D019 ZrNi3 (P63/mmc) by r2SCAN meta-GGA -> formation energy -0.44 eV atom⁻¹
Gd2HfB4 (C2/m) by r2SCAN meta-GGA -> formation energy -0.66 eV atom⁻¹
NiNb3S6 (P6322) by r2SCAN meta-GGA -> formation energy -1.19 eV atom⁻¹
La2MgTe4 (I-42d) by r2SCAN+rVV10 -> formation energy -1.55 eV atom⁻¹
Y2Mn2O7 (Fd-3m) by r2SCAN+U+rVV10 -> formation energy -2.92 eV atom⁻¹
TlSe-type InGaSe2 (I4/mcm) by r2SCAN+rVV10 -> formation energy -0.58 eV atom⁻¹
Y3Bi8InTa4O28 (P2/m) by r2SCANh -> formation energy -2.34 eV atom⁻¹
MgFe2O4 (Imma) by r2SCAN+U+rVV10 -> formation energy -2.11 eV atom⁻¹; vs lab value: MgFe2O4 (magnesioferrite, inverse spinel, Fd-3m): formation enthalpy -1427 kJ/mol (298 K)
KZnScS3 (Cmcm) by r2SCAN meta-GGA -> formation energy -1.66 eV atom⁻¹
cubic Laves phase ScCo2 by r2SCAN meta-GGA -> formation energy -0.28 eV atom⁻¹; vs lab value: formation enthalpy -97.5 kJ/mol, or -0.337 eV per atom (give or take 0.022, by direct synthesis calorimetry)
La2Ni4GeSb3 (P4mm) by r2SCAN meta-GGA -> formation energy -0.69 eV atom⁻¹
SbAsSe3 (P21/c) by r2SCAN+rVV10 -> formation energy -0.19 eV atom⁻¹
ordered Ba0.25Ca0.75 (P63/mmc) by r2SCAN+rVV10 -> formation energy -0.01 eV atom⁻¹
ReP3 (Pnma) by r2SCAN meta-GGA -> formation energy -0.41 eV atom⁻¹
Sr3CuZr4(AsO4)8 (P1) by GGA-PBEsol -> formation energy -2.06 eV atom⁻¹
ZrAuIn (F-43m) by r2SCAN meta-GGA -> formation energy -0.62 eV atom⁻¹